First-principles data

SeZn [P4/nmm] ((001) plane strained biaxially by +3%, remaining dimensions unchanged) was studied in PBE+D3(BJ), where its softest optical mode frequency at q = 0 (negative if unstable) equals 72.84 cm-1.
Within LDA, α-Ca is found to have a V/N of 37.6 Å3/atom. Experimentally, Ca (Fm-3m) has a volume of 43.93 Å³/atom (298 K, diffraction).
N3Ti2W [P-3m1] was studied in PET-OMat-S (machine-learned potential), where its formation enthalpy equals -1.18 eV atom⁻¹.
LiPd2Mg [Fm-3m] was studied in PET-OMat-S (machine-learned potential), where its K_0 equals 84 GPa.